Computed values

CaCu2Zn9 (space group I41/amd, no. 141) / DFT-r2SCAN / bulk modulus: 91 GPa
Mg2SeS (1 1 2) surface (space group P-4m2, no. 115) / the study of adsorption in HSE06+D4 (starting from r2SCAN+rVV10's structures) / adsorption energy of H by HSE06+D4: 1.89 eV
Al2S3 (space group P-3m1, no. 164) / r2SCAN+rVV10 / bulk modulus: 46 GPa
BaLa3Te4 (space group Cmmm, no. 65) / r2SCAN+rVV10 / shear modulus: 26 GPa / Young's modulus: 67 GPa
KAg3Te2 (space group C2/m, no. 12) / r2SCAN+rVV10 / volume: 27.1 Å³ per atom [expt.: volume 27.66 Å³/atom (diffraction)]
Sc8C2N3 (space group C2/m, no. 12) / DFT-r2SCAN / energy of formation: -1.26 eV per atom
Ca3Ag8 (space group Im-3m) / DFT-r2SCAN / bulk modulus: 56 GPa
AlHf3N2 (space group P63/mmc) / DFT-PBEsol / energy of formation: -1.40 eV per atom
InSnO2 (space group R-3m, no. 166) / r2SCAN+rVV10 / shear modulus: 48 GPa / Young's modulus: 128 GPa
TaNi9Sb2 (space group P4/mmm, no. 123) / DFT-PBEsol / net moment: 0.00 μB per atom
Sr2SiO4 (space group Pnma) / DFT-r2SCAN / binding energy of a hydrogen-like donor: 192.3 meV / orbital radius of a hydrogen-like donor: 5.1 Å / static permittivity that screens a point charge: 8.0
Ag8Cd4Ge3NbTe12Se4 (space group Cm), (010) surface / r2SCAN+rVV10 / surface energy: 0.41 J/m²